How well do first-principles methods describe Ho2CF2 (P-3m1)?

Lattice constant a
- calculated, DFT (PBEsol): 3.607 Å
- lab: 3.64 Å (powder XRD)

Lattice constant c
- calculated, DFT (PBEsol): 6.379 Å
- lab: 6.32 Å (powder XRD)